Simulation summary

With r²SCAN+U, we obtain for monoclinic Cr<sub>4</sub>Cu<sub>8</sub>Ge<sub>3</sub>O<sub>16</sub> (space group P2/m) a formation energy per atom of -1.55 eV/atom.
Calculations on triclinic Cs<sub>14</sub>Te<sub>3</sub>P<sub>4</sub>O<sub>16</sub> (space group P1) with DFT-r2SCAN yield a formation energy per atom of -2.13 eV/atom.
With DFT-r2SCAN, we obtain for tetragonal Pt<sub>4</sub>Co<sub>3</sub>Sb (space group P4/mmm) a formation energy per atom of -0.13 eV/atom.
With r²SCAN+rVV10, we obtain for tetragonal ZrPb<sub>2</sub>O<sub>4</sub> (space group P4<sub>2</sub>/mbc) (NM calculation) a formation energy per atom of -2.32 eV/atom.
Calculations on cubic Ag<sub>3</sub>B<sub>7</sub>O<sub>13</sub>Cl (space group F-43c) with DFT-HSE06 yield a formation energy per atom of -1.85 eV/atom.
Calculations on orthorhombic GeTeS<sub>4</sub> (space group Pbca) with r²SCAN+rVV10 yield a formation energy per atom of -0.17 eV/atom.
With DFT-HSE06, we obtain for tetragonal RuAlO<sub>4</sub> (space group I4<sub>1</sub>md) a formation energy per atom of -1.82 eV/atom.
With r²SCAN+U, we obtain for monoclinic V<sub>4</sub>HfO<sub>6</sub> (space group C2/m) a formation energy per atom of -2.55 eV/atom.
Calculations on orthorhombic Sn<sub>5</sub>Fe<sub>10</sub>Nb<sub>3</sub>Ti<sub>2</sub> (space group Imm2) with DFT-r2SCAN yield a formation energy per atom of 0.03 eV/atom.
Calculations on hexagonal Ta<sub>5</sub>ZrC<sub>2</sub> (space group P-6m2) with DFT-r2SCAN yield a formation energy per atom of -0.36 eV/atom.
With DFT-r2SCAN, we obtain for monoclinic Au<sub>4</sub>Cu<sub>2</sub>O<sub>3</sub> (space group C2) a formation energy per atom of -0.34 eV/atom.
Calculations on monoclinic BaC (space group C2/m) (NM calculation) with DFT-r2SCAN yield a formation energy per atom of -0.08 eV/atom.
When FeF3 (D0_12, R-3c) is measured, the formation enthalpy is -2.6994 eV/atom (298 K). Calculations on HTB-FeF<sub>3</sub> with r²SCAN+U yield a formation energy per atom of -2.62 eV/atom.
Calculations on PdZrF8 (space group P42/m) with r²SCAN+rVV10 yield a formation energy per atom of -2.64 eV/atom.
Calculations on rhombohedral MgB<sub>2</sub>N<sub>2</sub> (space group R-3m) with DFT-r2SCAN yield a formation energy per atom of -0.69 eV/atom.
Calculations on triclinic TlGeSe<sub>3</sub> (space group P-1) with DFT-r2SCAN yield a formation energy per atom of -0.33 eV/atom.
Experiment gives CdS (F-43m) a formation enthalpy of -148 kJ/mol, or -0.765 eV per atom (give or take 0.022, at 298 K, by oxide melt solution calorimetry). Calculations on zincblende CdS (space group F-43m) with DFT-r2SCAN yield a formation energy per atom of -0.81 eV/atom.
Calculations on YCoAl4 (space group Cmcm) with DFT-r2SCAN yield a formation energy per atom of -0.49 eV/atom.
Calculations on orthorhombic Ga<sub>3</sub>LaO<sub>6</sub> (space group Pna2<sub>1</sub>) with DFT-r2SCAN yield a formation energy per atom of -2.46 eV/atom.
Calculations on hexagonal FeYO<sub>3</sub> (space group P6<sub>3</sub>cm) with DFT-HSE06 yield a formation energy per atom of -2.76 eV/atom.
With DFT-r2SCAN, we obtain for hexagonal Zr<sub>4</sub>Fe<sub>3</sub>Li<sub>2</sub>Na<sub>3</sub>O<sub>15</sub> (space group P-62m) a formation energy per atom of -2.65 eV/atom.
With r²SCAN+rVV10, we obtain for monoclinic Sc<sub>4</sub>As<sub>2</sub>S<sub>3</sub> (space group C2) a formation energy per atom of -1.93 eV/atom.
With DFT-r2SCAN, we obtain for monoclinic Ni<sub>2</sub>WV (space group P2<sub>1</sub>/m) a formation energy per atom of -0.12 eV/atom.
Calculations on orthorhombic Sn<sub>3</sub>MoNb<sub>12</sub> (space group Pmmm) with DFT-r2SCAN yield a formation energy per atom of -0.19 eV/atom.
Calculations on BaYbInF7 (space group P2/c) with DFT-r2SCAN yield a formation energy per atom of -3.62 eV/atom.
With r²SCAN+rVV10, we obtain for Mg2O(CN2) (space group R-3m) a formation energy per atom of -1.50 eV/atom.
With r²SCAN+rVV10, we obtain for ZrNSe (space group P21/m) a formation energy per atom of -1.42 eV/atom.
Calculations on orthorhombic ScZnO<sub>2</sub> (space group Immm) with DFT-r2SCAN yield a formation energy per atom of -2.58 eV/atom.
With DFT-r2SCAN, we obtain for rhombohedral ZrGe<sub>2</sub>N<sub>4</sub> (space group R-3) a formation energy per atom of -0.62 eV/atom.
Calculations on orthorhombic Ti<sub>2</sub>BaO<sub>4</sub> (space group Pmma) with r²SCAN+U yield a formation energy per atom of -3.09 eV/atom.
Calculations on orthorhombic In<sub>3</sub>Pd<sub>2</sub>RuCo<sub>3</sub>Sc<sub>3</sub> (space group Imm2) with DFT-r2SCAN yield a formation energy per atom of -0.47 eV/atom.
Calculations on monoclinic Pt<sub>2</sub>TeSe<sub>4</sub> (space group C2/m) (NM calculation) with r²SCAN+rVV10 yield a formation energy per atom of -0.35 eV/atom.